Calculated properties

manganese chloride (MnCl$_{2}$) [P4/nbm] by r2SCAN => atomic volume 21.6 A^3/atom
ruthenium(III) iodide (RuI$_{3}$) [P$\bar{3}$1m] by r2SCAN+rVV10 => atomic volume 32.4 A^3/atom
AlB2-type tantalum diboride [P6/mmm], -1.5% uniaxial strain along [0001] by PET-OMat-S (machine-learned potential) => atomic volume 9.2 A^3/atom; vs expt.: unstrained TaB2 (P6/mmm): volume = 8.98 Å³/atom (diffraction)
In$_{4}$Al$_{3}$NSb$_{6}$ [R3m] by PET-OMat-S (machine-learned potential) => atomic volume 30.8 A^3/atom
silver nickel indium antimonide (AgNi$_{2}$InSb) [P3m1] by PBEsol => atomic volume 16.7 A^3/atom
Co-Ni-Cu compound CoNi$_{12}$Cu$_{3}$ [P4/mmm] by HSE06 => atomic volume 11.1 A^3/atom
4H-silicon carbide [P6$_{3}$mc] by PET-OMat-S (machine-learned potential) => atomic volume 10.5 A^3/atom; vs expt.: SiC (R3m): volume = 10.36 Å³/atom (diffraction)
niobium cobalt iridium silicide (Nb$_{2}$CoIrSi$_{2}$) [P$\bar{4}$m2] by r2SCAN => atomic volume 16.0 A^3/atom